Simulation summary

triclinic K2BiAuO4 (P-1) | DFT-r2SCAN | G: 15 GPa | Young's modulus of elasticity: 40 GPa
orthorhombic aluminum trifluoride (Cmmm) | DFT-r2SCAN | G: 72.4 GPa | Young's modulus of elasticity: 179 GPa
D019 WCo3 | DFT-PBE | G: 146.7 GPa | Young's modulus of elasticity: 375 GPa
tetragonal Rb2TlIn2 (I4/mmm) | r2SCAN+rVV10 | G: 13.3 GPa | Young's modulus of elasticity: 32.9 GPa
Ca2ZnWO6 (P21/c) | DFT-r2SCAN | G: 67.7 GPa | Young's modulus of elasticity: 178 GPa
Y5CdAs4 (I4/m) | DFT-r2SCAN | G: 32 GPa | Young's modulus of elasticity: 84 GPa
tetragonal LaO2H (I4/mcm) | r2SCAN+rVV10 | G: 57 GPa | Young's modulus of elasticity: 152 GPa
Sc3Bi (Pm-3m) | DFT-r2SCAN | G: 26 GPa | Young's modulus of elasticity: 68 GPa
tetragonal ZrTiSb (I4/mmm) | DFT-PBE | G: 48 GPa | Young's modulus of elasticity: 125 GPa
hexagonal molybdenum mononitride (P6_3/mmc) | DFT-r2SCAN | G: 225.3 GPa | Young's modulus of elasticity: 563 GPa; vs experimental value: MoN (P63mc): shear modulus = 190 GPa (ultrasonic sound velocities)
rhombohedral Sm2Rh17 (R-3m) | DFT-PBE | G: 75 GPa | Young's modulus of elasticity: 200 GPa
rhombohedral gallium trifluoride (R-3c) | DFT-PBE | G: 43 GPa | Young's modulus of elasticity: 92 GPa
hexagonal YTiSeS (P6_3mc) | DFT-PBE | G: 54 GPa | Young's modulus of elasticity: 137 GPa
Gd2NiPt (Amm2) | DFT-r2SCAN | G: 27 GPa | Young's modulus of elasticity: 75 GPa
orthorhombic Y3Sc2Al5B20 (Cmmm) | DFT-r2SCAN | G: 157 GPa | Young's modulus of elasticity: 368 GPa
Ag3O (P-31m) | DFT-PBE | G: 27 GPa | Young's modulus of elasticity: 75 GPa